DFT results

PET-OMat-S (machine-learned potential) predicts that ordered Ba₀.₅Ca₀.₅MnO₃ (P4/mmm, #123) (remark: not the ground state) has a lowest optical phonon frequency at Γ (imaginary shown as negative) of -104.4 cm^-1. vdW-DF-cx predicts that ordered Sn₀.₆₂₅Ge₀.₃₇₅O (Cm, #8) (remark: doubtful: it includes the strain energy of another functional's geometry) has a ΔEf of -1.3 eV atom⁻¹. HSE06@PBE gives CdZn5O6 (P3m1) (-1% biaxial strain in the (0001) plane) a computed Eg of 1.7 eV. SevenNet-l3i5 (machine-learned potential) gives YSbTeSe (R3m) (remark: without LO-TO splitting) a highest phonon wavenumber at q = 0 (without LO–TO splitting) of 164 cm^-1. PET-OMAD-S (machine-learned potential) gives rock-salt RbI (Fm-3m) (at 4.5 GPa) an average volume per atom of 39 Å³ per atom. In the lab, RbI (Fm-3m) at ambient pressure shows a volume of 49.47 Å³/atom (diffraction). EAM (force field) gives D019 trititanium aluminide (+0.5% [0001] uniaxial strain) an E(ε) − E(0) of 0.246 meV atom⁻¹ and an axial stress under uniaxial loading (tensile positive) of 0.915 GPa. PBE predicts that cobalt (Fd3̄m, #227) has a net magnetization of 1.7 Bohr magnetons per atom. Measurements on Co (P63/mmc) find a saturation moment per atom of 1.715 μB (extrapolated to 0 K). PET-OMat-S (machine-learned potential) gives N₈Si₃Zr₃ (P6̄, #174) a C44 of 32.53 GPa, a Poisson's ratio νH in the Hill approximation of 0.370, a longitudinal sound velocity vl (polycrystalline) of 6.604 km/s, a shear sound speed (polycrystalline) of 2.999 km/s and an elastic Debye temperature θD of 419.5 K. rev-vdW-DF2 gives boron arsenide (Fmm2, #42) (remark: doubtful) a b-axis lattice constant of 7.653 Å. r2SCAN gives ordered Zn₀.₅Cd₀.₅O (P4/mmm, #123) (+3.6% biaxial strain parallel to (100), zero out-of-plane strain) a computed Eg of 0.0 eV. PBEsol predicts that O₆PbSrTi₂ (Amm2, #38) (in the BaSrTi₂O₆ lattice) has a lowest optical phonon frequency at Γ (imaginary shown as negative) of 15.11 cm^-1. PBEsol gives CdMnTe₂ (R3m, #160) (remark: not the ground state) a net magnetization of 1.2 Bohr magnetons per atom. PBE gives FeSi-type manganese monosilicide (under biaxial strain of +3% in the (111) plane) a length of lattice vector a of 4.585 Å, a crystal density of 5.731 g cm⁻³, a mean nearest-neighbour distance of 2.309 Å, a minimum distance from Si to its nearest neighbors of 2.258 Å, a first-shell Si bond distance (max.) of 2.902 Å and an ε⊥ (normal to the (111) plane) of -1.644 %. When unstrained MnSi (B20 (FeSi type), P213) is measured, a = 4.548 Å. When unstrained MnSi (P213) is measured, the density is 5.82 g/cm³. PBE predicts that As₃Ga₄N (R3m, #160) has a D(E) averaged from about 0.2 eV below to about 0.2 eV above EF of 0.085 states/eV per atom. SevenNet-0 (machine-learned potential) gives C₂HfSi (P3m1, #156) a lowest optical phonon frequency at Γ (imaginary shown as negative) of 49.52 cm^-1. PBE gives NbSiC2 (P3m1) a D(E) averaged from about 0.2 eV below to about 0.2 eV above EF of 0.249 states/eV per atom. AM05 gives a sheet of Hg2WO4 a computed Eg of 2.3 eV. MACE-MPA-0 (machine-learned potential) predicts that C₅Si₄Ti (R3m, #160) (under biaxial strain of +1.2% in the (112̄0) plane) has an E(ε) − E(0) of 3.899 meV atom⁻¹ and an average in-plane stress (σxx + σyy)/2 (tensile > 0) of 4.604 GPa. PBE+D3(BJ) predicts that LiOH (P4/nmm) (-0.8% uniaxial strain along [110]) (remark: doubtful) has a unit cell dimension c of 4.081 Å. In the lab, unstrained LiOH (tetragonal, P4/nmm) shows a = 3.56, c = 4.34 Å. MACE-MPA-0 (machine-learned potential) gives niobium monoxide (Pm3̄m, #221) (under biaxial strain of -1% in the (001) plane) (remark: without LO-TO splitting) a highest phonon wavenumber at q = 0 (without LO–TO splitting) of 474 cm^-1. PBEsol gives Br₂O₅Ru₂Sr₃ (I4/mmm, #139) (under biaxial strain of +3% in the (001) plane) a length of lattice vector a of 4.082 Å, a unit cell dimension c of 24.01 Å, a crystal density of 5.850 g cm⁻³, a mean nearest-neighbour distance of 2.298 Å, a minimum distance from Sr to its nearest neighbors of 2.511 Å and a first-shell Sr bond distance (max.) of 2.912 Å. LDA gives ordered In₀.₅Al₀.₅N (P3m1, #156) (+1.5% [0001] uniaxial strain) a direction-averaged hole mass mh (harmonic mean) of 0.383 m_e. PBEsol gives CoAl2 (Fddd) an average volume per atom of 14 Å³ per atom. r2SCAN+D3(BJ) predicts that Hf4ZrS2Se8 (P3m1) has an average electron effective mass of 0.54 m_e.